According to PBEsol, a neutral vacancy on the Nb sublattice (VNb) in Nb3Rh (Pm-3n) (32-atom cell, Rh-rich) has a ΔEf of 2.6 eV. At the PBE level, Se-site As (AsSe) in rock-salt CaSe (1 in 16) shows a cell parameter a of 5.969 Å, an average bond length at the dopant site (6 nearest neighbors) of 2.988 Å and a relative change in volume per atom of 0.231 %. According to PBE+D3(BJ), a neutral Al vacancy (next to 3 Ag and 9 Al) in AgAl3 (C2/m) (36-atom cell, Ag-rich) (remark: doubtful: it includes the strain energy of another functional's geometry) has a ΔEf of 0.9 eV. At the SevenNet-l3i5+D3(BJ) (machine-learned potential) level, PtF4 (Fdd2) shows an atomic volume of 13 Å^3/atom. As measured, it has a volume of 12.71 Å³/atom (293 K, diffraction). According to HSE06, hexagonal PrH3O3 has a highest spin moment of any atom of 1.899 μB. According to PET-MAD-S 1.6 (machine-learned potential), Ti4Ta2MoWSi8 (Amm2) has an atomic volume of 15 Å^3/atom. At the GFN1-xTB (tight binding) level, Ti7NbC4 (R3m) shows an elastic modulus C44 of 88.85 GPa. At the LDA level, a neutral K antisite on the Bi site (KBi) in C15 KBi2 (24-atom cell) (remark: doubtful: the k-mesh, or the interpolation on it, may be too coarse) shows a density of states N(E) averaged over approximately EF ± 0.4 eV of 0.294 states/eV per atom. According to PBE, a (100)-oriented Hf3Ge2 surface (P4/mbm) (10.7 Å film) has a work function Φ of 3.9 eV. According to vdW-DF, Ba substituting for La in LaIr3B2 (P6/mmm) (25% Ba) has a density of states N(E) averaged over approximately EF ± 0.4 eV of 0.322 states/eV per atom. According to LDA, a (010)-oriented Ge2N2O surface (Cmc21) (5.8 Å film) has a CBM depth below vacuum of 4.9 eV. According to HSE06@PBE, InGa2Al3N6 (Pm) has a theoretical widest gap in the density of states around EF of 3.098 eV and a theoretical energy gap between occupied and unoccupied states of 3.098 eV. At the LDA level, a (111)-oriented CaCl2 surface (Fm-3m) (7.6 Å film) shows a CBM depth below vacuum of 2.5 eV. At the PW91 level, Hf2Zr3N5 (R-3m) (remark: doubtful: it includes the strain energy of another functional's geometry) shows an E_form of -1.8 eV per atom. According to PBEsol, the (100) surface of SnSi2CGe2 (Imm2) (3.6 Å film) has an ionisation energy of 4.8 eV. At the PBEsol level, Bi substituting for Mg in MgIn2HfO6 (P-3m1) (1 in 4) shows a theoretical widest gap in the density of states around EF of 0.704 eV and a theoretical energy gap between occupied and unoccupied states of 0.000 eV.